First-principles data

Calculations on monoclinic Cu4ScInAl2S4Se4 [C2] ((100) plane strained biaxially by +2%) with HSE yield a computed smallest direct gap of 2.043 eV.

Calculations on tetragonal In4Ga3AlAs8 [P-4m2] with r2SCAN0 yield a computed smallest direct gap of 1.690 eV and a median energy of the optical transitions of 5.475 eV.

Calculations on tetragonal Mg3BeN2O [P4/mmm] with HISS yield a computed smallest direct gap of 3.370 eV, a shear modulus (Hill average) of 78.59 GPa, a Young's modulus (Hill average) of 199.3 GPa, an elastic constant C11 of 316.8 GPa, an elastic constant C12 of 22.20 GPa and an elastic constant C13 of 65.74 GPa.

With HSE06@PBE, we obtain for trigonal GeBi2Sb2Te7 [P-3m1] (-0.75% axial strain in the [11-20] direction) a computed smallest direct gap of 0.517 eV.

Calculations on SrCa2In4O9 [R32] with GW (G₀W₀@PBE) yield a computed smallest direct gap of 2.862 eV.

With GGA-PBEsol, we obtain for orthorhombic Al5Ga3N8 [C222] a computed smallest direct gap of 2.255 eV.

With r2SCAN50, we obtain for CsCl-type CaTe (external pressure of 1 GPa) a computed smallest direct gap of 2.431 eV.

Measurements on unstrained CdSiO3 (P21/c) find a band gap of 5.1 eV (powder, 10 K, synchrotron UV-VUV luminescence excitation edge). With GGA-PBEsol, we obtain for CdSiO3 [P21/c] (-2% uniaxial strain along [010]) a computed smallest direct gap of 2.665 eV.

With HSE, we obtain for BaSrPb4O6 [Amm2] a computed smallest direct gap of 2.266 eV and a hole mass (harmonic mean over directions) of 0.483 m_e.

With HSE06+D3, we obtain for triclinic C4H5NO4S [P-1] ((001)-plane biaxial strain: +4.5%, cell clamped out of plane) a computed smallest direct gap of 5.108 eV.

Calculations on C5H7N11O6 [P-1] (at 0.5 GPa) with DD-PBE0 yield a computed smallest direct gap of 4.397 eV.

Calculations on monoclinic BaNa2GeSSe3 [Cm] ((001)-plane biaxial strain: +2%, cell clamped out of plane) with GGA-PBEsol yield a computed smallest direct gap of 1.571 eV.

With HSE, we obtain for orthorhombic LaPS [Pnma] a computed smallest direct gap of 1.325 eV.

With HSE06+D3, we obtain for monoclinic CdN3 [P21/c] (external pressure of 8 GPa) a computed smallest direct gap of 1.151 eV.

Calculations on tetragonal Zn4O3S [I-42m] with HSE yield a computed smallest direct gap of 2.307 eV and a hole mass (harmonic mean over directions) of 0.567 m_e.

In experiments on unstrained InGaP2 (alloy, F-43m), the band gap is 1.9 eV (295 K). With PBE0@PBE, we obtain for CuAu-type InGaP2 ((001) plane strained biaxially by -1.2%) a computed smallest direct gap of 2.490 eV.

With HSE, we obtain for NaAg2AlF6 [Fm-3m] (at 4.5 GPa) a computed smallest direct gap of 4.801 eV and a hole mass (harmonic mean over directions) of 3.209 m_e.

With WC, we obtain for monoclinic Cd4Hg2SeTe5 [Cm] (remark: doubtful: the gap is so narrow that the bands may be crossed or inverted) a computed smallest direct gap of 0.098 eV.

Calculations on triclinic C5H5NTe3 [P-1] ((001) plane strained biaxially by +1.2%) with r2SCAN+D3(BJ) yield a computed smallest direct gap of 0.612 eV.

With HSE06+D3(BJ), we obtain for orthorhombic TiSe3 [Cmcm] (remark: doubtful) a computed smallest direct gap of 0.638 eV.

With HISS, we obtain for orthorhombic Sr3As2 [Immm] a computed smallest direct gap of 0.879 eV and a hole mass (harmonic mean over directions) of 0.710 m_e.

With HSE, we obtain for hexagonal GeSb4Te7 (under +4.5% shear between [0001] and [1-100]) a computed smallest direct gap of 0.530 eV.

Calculations on triclinic C24H16F4I2N2 [P-1] (-1.2% axial strain in the [010] direction) with RS-DDH (remark: doubtful: the cells may differ in a second way, such as a distortion that only some of them made, so their differences needn't come from the stated change) yield a computed smallest direct gap of 5.547 eV.

With optB86b-vdW, we obtain for hexagonal Hf2N2Se [P63/mmc] a computed smallest direct gap of 1.835 eV.

Calculations on monoclinic ThZrTiO6 [Cm] (+0.8% axial strain in the [100] direction) with DD-RSH-CAM+SOC yield a computed smallest direct gap of 6.491 eV.

In the lab, PbSe (rocksalt, Fm-3m) at ambient pressure shows a smallest direct gap of 0.29 eV (300 K). With B3PW91, we obtain for B1 PbSe (external pressure of 2 GPa) a computed smallest direct gap of 1.098 eV.

With HSE, we obtain for K2BaPtO4 [I-4m2] (remark: doubtful: a missing or small moment may come from starting with too little spin, or none) a computed smallest direct gap of 0.980 eV.

Calculations on CaZrO3 [Amm2] with M05-2X yield a computed smallest direct gap of 8.623 eV and a median energy of the optical transitions of 13.02 eV.

Calculations on orthorhombic RuAl2 [Fddd] (+1.2% axial strain in the [010] direction) with sX-LDA yield a computed smallest direct gap of 1.403 eV.

With HSE06+D3(BJ), we obtain for monoclinic Hf2Ti2SnS10 [C2/m] ((100) plane strained biaxially by +1.6%) a computed smallest direct gap of 1.550 eV.

With rev-vdW-DF2, we obtain for trigonal In7GaSe4S4 [P3m1] ((0001) plane strained biaxially by +1.5%) a computed smallest direct gap of 0.258 eV.

Calculations on monoclinic C10Br8N2 [P21/c] (external pressure of 1 GPa) with DD-RSH-CAM yield a computed smallest direct gap of 4.574 eV.